Q: What does PET-OMat-S (machine-learned potential) give for orthorhombic In₂GaP₃ (indium gallium phosphide) (space group Imm2, orthorhombic)?
A: The ΔHf is -0.28 eV/atom.

Task: estimate the SevenNet-0 (machine-learned potential) result for monoclinic Lu₂GaAlO₆ (lutetium gallium aluminum oxide) (space group Cm, monoclinic).
Answer: ΔHf -2.95 eV/atom

Task: estimate the DFT-PBE result for monoclinic Y₂Sc₃InN₆ (yttrium scandium indium nitride) (space group Cm, monoclinic).
Answer: atomic volume 12.9 Å³ per atom

Q: What does DFT-PBEsol give for tetragonal AgY₂Ge₂ (silver yttrium germanide) (space group P4/mbm, tetragonal) (+2% (100) biaxial strain)?
A: The strain energy is 7.664 meV per atom and the average of the two in-plane principal stresses (tension taken as positive) is 2.789 GPa.

Q: What does HSE06@PBE give for rhombohedral B1 Ga1 P2 (space group R3m, rhombohedral) (-1.6% (0001) biaxial strain)?
A: The calculated band-gap energy is 0.95 eV.

Task: estimate the DFT-PBE result for orthorhombic InAlO₃ (indium aluminum oxide) (space group Imma, orthorhombic) ((010)-plane biaxial strain: +2%, cell clamped out of plane).
Answer: nearest-neighbor distance averaged over all atoms 1.989 Å, d_min(O–first shell) 1.945 Å and longest center-to-vertex distance in the O coordination polyhedron 2.095 Å

Task: estimate the SevenNet-0 (machine-learned potential) result for monoclinic ordered Sn₀.₅Ge₀.₅O₂ (space group C2/m, monoclinic).
Answer: ΔHf -1.46 eV/atom

Task: estimate the DFT-PBE result for trigonal C1 O4 Si1 (space group P3̄m1, trigonal).
Answer: calculated band-gap energy 1.97 eV

Task: estimate the DFT (LDA) result for orthorhombic SrZnF₄ (strontium zinc fluoride) (space group Cmc2₁, orthorhombic).
Answer: calculated direct gap Eg,dir 4.465 eV

Q: What does PW91 give for tetragonal Ba1 Cl1 Cu2 P1 (space group I4mm, tetragonal) (remark: doubtful: it includes the strain energy of another functional's geometry)?
A: The ΔHf is -0.85 eV/atom.

Task: estimate the HSE06@PBE result for orthorhombic silver aluminum oxide (AgAlO₂) (space group Pna2₁, orthorhombic) (+2.4% (010) biaxial strain).
Answer: calculated direct gap Eg,dir 2.491 eV

Task: estimate the GFN1-xTB (tight binding) result for CuPt-ordered Ga₀.₅Al₀.₅As (space group R3m, rhombohedral) (+1.2% (0001) biaxial strain).
Answer: strain energy 2.419 meV per atom and average of the two in-plane principal stresses (tension taken as positive) 1.400 GPa

Q: What does DFT-r2SCAN give for monoclinic CdMnTe₂ (cadmium manganese telluride) (space group Cm, monoclinic) (+3.6% [010] uniaxial strain)?
A: The maximum atom-resolved spin moment is 4.228 Bohr magnetons.

Task: estimate the MACE-MPA-0 (machine-learned potential) result for trigonal Cu₂InScO₄ (copper indium scandium oxide) (space group P3̄m1, trigonal) (remark: without LO-TO splitting).
Answer: highest optical phonon frequency at Γ 679 cm⁻¹

Task: estimate the DFT-PBE result for orthorhombic Cd6 S1 Se1 Te4 (space group C222, orthorhombic).
Answer: directional harmonic mean hole mass ⟨1/mh*⟩⁻¹ 0.137 m₀

Q: What does GLLB-SC give for orthorhombic Ba₂SrTi₃O₉ (barium strontium titanium oxide) (space group Cmmm, orthorhombic) (remark: doubtful)?
A: The directional harmonic mean hole mass ⟨1/mh*⟩⁻¹ is 2.772 m₀.

Task: estimate the GW (G₀W₀@PBE) result for rhombohedral Li2 O6 Sb1 V1 (space group R3̄, rhombohedral).
Answer: calculated band-gap energy 2.92 eV

Q: What does r2SCAN+SOC give for PdAu4Cu3Sn4 (space group C2/m) (-3.6% uniaxial strain along [001], other dimensions held)?
A: The electronic DOS in a window of about ±0.4 eV centered on the Fermi energy is 0.309 states/eV per atom.

Q: What does DFT-PBEsol give for cubic intermetallic Mo₆PtAl (space group Pm3̄, cubic) ((110)-plane biaxial strain: +1.6%, cell clamped out of plane) (remark: doubtful)?
A: The electronic DOS in a window of about ±0.2 eV centered on the Fermi energy is 0.624 states/eV per atom.

Task: estimate the DFT-PBEsol result for MgAg6Cl8 (space group Fm-3m) (-0.8% biaxial strain in the (110) plane).
Answer: atomic volume 21.2 Å³ per atom

As measured, Nb0.5Mo0.5 (alloy, bcc, Im-3m) has a Debye temperature of 380 K (calorimetric).
Task: estimate the PET-MAD-S 1.6 (machine-learned potential) result for cubic intermetallic NbMo (space group Pm3̄m, cubic).
Answer: polycrystalline longitudinal elastic wave velocity vl 4.994 km s⁻¹, polycrystalline shear wave velocity 2.558 km s⁻¹ and Debye temperature derived from elastic moduli 332.7 K

Task: estimate the MACE-MPA-0 (machine-learned potential) result for CsCl-type TiZn (Pmma before structural optimization).
Answer: atomic volume 15.5 Å³ per atom

Q: What does DFT-r2SCAN give for B4P2AsSb (space group Pmm2) (-1% uniaxial strain along [001]) (remark: without LO-TO splitting)?
A: The highest optical phonon frequency at Γ is 746 cm⁻¹.

Measurements on TaCo3 (Pm-3m) at ambient pressure find a volume of 12.36 Å³/atom (diffraction).
Q: What does DFT-PBEsol give for L12 TaCo₃ (at 4.5 gigapascals)?
A: The atomic volume is 11.4 Å³ per atom.